## In4AlAs4Sb (R3m)
DFT-PBEsol results
elastic constant C44: 23.49 GPa
Poisson's ratio (Hill average): 0.291
Vickers hardness (empirical estimate): 4.031 GPa
longitudinal speed of sound in a polycrystal: 4.130 km/s
transverse speed of sound in a polycrystal: 2.241 km/s
elastic Debye temperature: 244.1 K

## La4Ni4As2SbP (Imm2, #44)
DFT-r2SCAN results
volume: 21.0 Å³ per atom

## KMgZnBO3Cl2 (R3)
DFT-HSE06 results
density: 2.229 g/cm³
mean distance to the nearest neighbour: 1.914 Å
lattice constant a: 4.952 Å
lattice constant c: 27.20 Å
mean distance from Zn to its 3 nearest neighbours: 1.960 Å
mean distance from Mg to its 3 nearest neighbours: 1.943 Å

## BaPbHgO2Br2 (Cm, #8)
DFT-r2SCAN results
lowest optical phonon at the zone centre (negative if imaginary): 46.45 cm⁻¹
mean electronic relative permittivity: 4.335
long-wavelength refractive index (mean over directions): 2.082

## Li2ZnGeS4 (I-42m, #121)
DFT (LDA) results
volume: 18.8 Å³ per atom
measured: Li2ZnGeS4 (Pc): volume 19.84 Å³/atom (296 K, diffraction)

## MnFe2S4 (C2/m)
DFT-PBEsol results
remark: doubtful: the cells may be in different spin or electronic states, so their differences needn't come from the stated change
energy of formation: -0.60 eV per atom

## Ca3AlO (Pm-3m, #221), under uniaxial strain of +1% in the [110] direction
MACE-MPA-0 (machine-learned potential) results
remark: without LO-TO splitting
top optical phonon: 267 cm⁻¹

## ZrGa2 (P6/mmm, #191), strained +3% in shear between [0001] and [11-20]
DFT-HSE06 results
density of states within about 0.2 eV of the Fermi level: 0.163 states/eV per atom
energy relative to the unstrained cell: 4.205 meV/atom
shear stress: 2.527 GPa